Simulation summary

Ba4Hf3S12Zr in P-1, no. 2, uniaxial [001] strain of -2% / DFT (PBEsol) / calculated minimum direct energy gap 1.048 eV
beta-NaFeO2-type GeN2Zn, biaxial ε∥ = +1.5%, (001) plane / HSE06@PBE / calculated VBM–CBM gap 3.13 eV [observed: GeN2Zn (Pna21): band gap = 3.4 eV (vapor-liquid-solid grown, photoluminescence)]
GeSi in P6_3/mmc, no. 194 / DFT (PBE) (remark: doubtful: it includes the strain energy of another functional's geometry) / energy per atom referenced to the I-4m2 structure 330.3 meV/atom
Mg2CdZnTe4 in R3m / MACE-MPA-0 (machine-learned potential) / elastic stiffness coefficient c44 11.07 GPa / ν (Hill average) 0.337 / isotropic aggregate VP 3.473 km s⁻¹ / polycrystalline transverse sound velocity 1.724 km s⁻¹ / ΘD (elastic) 178.0 K
Mn2O7Ta2 in Fd-3m, no. 227 / hybrid DFT (HSE06) (remark: not the ground state) / maximum local spin moment 4.640 μ_B
AgCs2I6Sb in P4/mmm, no. 123, biaxial ε∥ = +1.2%, (100) plane / DFT (PBEsol) (remark: doubtful) / E(ε) − E(0) 1.465 meV/atom
BiIn2Sb in R3m, no. 160, biaxial ε∥ = +0.8%, (0001) plane / PET-OMAD-S (machine-learned potential) / E(ε) − E(0) 1.107 meV/atom / avg. in-plane stress (+ = tension) 0.604 GPa
N7Sc6Y in R-3m, no. 166 / DFT (PBEsol) / ρ 4.681 g/cm3 / ⟨dNN⟩ 2.255 angstrom / unit-cell edge length a 3.199 angstrom / c lattice constant 54.86 angstrom / mean distance d_avg of the 6 nearest atoms from the Y site 2.350 angstrom
N2TaW in Pmm2, no. 25, biaxial ε∥ = +2%, (010) plane / PET-OMat-S (machine-learned potential) / softest optical mode frequency at q = 0 (negative if unstable) 131.5 1/cm
AlC3Ta4 in P6_3/mmc, no. 194, (0001) biaxial strain, ε∥ = +2.4%, ε⊥ = 0 / r2SCAN+SOC / electronic DOS in a window of about ±0.4 eV centered on the Fermi energy 0.301 states/eV per atom
In3GaSe3S in P3m1, +2.4% biaxial strain in the (0001) plane / PBE+D3(BJ) / softest optical mode frequency at q = 0 (negative if unstable) 21.22 1/cm
IrPt in R-3m, no. 166, biaxial ε∥ = +3%, (10-10) plane / MACE-MPA-0 (machine-learned potential) / softest optical mode frequency at q = 0 (negative if unstable) 70.35 1/cm
Co2Ni2PdPt in P3m1, no. 156, uniaxial [0001] strain of -0.8% / SevenNet-0 (machine-learned potential) / mean atomic volume 12.6 Å^3/atom
MgZnO2 in R3m / PBE0@PBE / calculated minimum direct energy gap 4.086 eV [observed: MgZnO2 (alloy, P63mc): band gap = 4.5 eV (film)]
Mn2O6TiZr in R3, no. 146 / DFT (PBE) (remark: not the ground state) / electron band mass 2.14 m_e
SnSi6Ge7 in R3m / GFN1-xTB (tight binding) (remark: without LO-TO splitting) / ω_max(Γ) 349 1/cm
Mg2O5Zn3 in Imm2, no. 44, biaxial ε∥ = -0.5%, (010) plane / rigid-ion Morse (force field) / mean atomic volume 11.8 Å^3/atom
alpha-BeCl2 in Ibam, no. 72 / rVV10 / electron band mass 0.63 m_e
BrF4NSn2 in Pmmm, no. 47 / PET-MAD-S 1.6 (machine-learned potential) / softest optical mode frequency at q = 0 (negative if unstable) -305.0 1/cm
Mo2S7SeW2 in Pm, no. 6 / PBE+D3(BJ) / mean atomic volume 17.7 Å^3/atom
In2GaAlSb4 in Cm, +3% biaxial strain in the (001) plane / DFT (PBE) / unit-cell edge length a 15.51 angstrom / b lattice parameter 4.678 angstrom / c lattice constant 7.733 angstrom / ρ 4.914 g/cm3 / ⟨dNN⟩ 2.767 angstrom / shortest Al nearest-neighbour distance 2.707 angstrom
AlAsN2 in P3m1, no. 156 / DFT (PBEsol) / electronic DOS in a window of about ±0.2 eV centered on the Fermi energy 0.340 states/eV per atom
BiCr3F12 in Im-3m, no. 229 / PBE+U / E_form -2.91 eV atom⁻¹
CaPbS2 in P4/mmm, no. 123 / DFT (PBE) / elastic stiffness coefficient c13 20.41 GPa / elastic stiffness coefficient c33 125.2 GPa / elastic stiffness coefficient c44 21.96 GPa / ν (Hill average) 0.255 / isotropic aggregate VP 4.384 km s⁻¹ / polycrystalline transverse sound velocity 2.515 km s⁻¹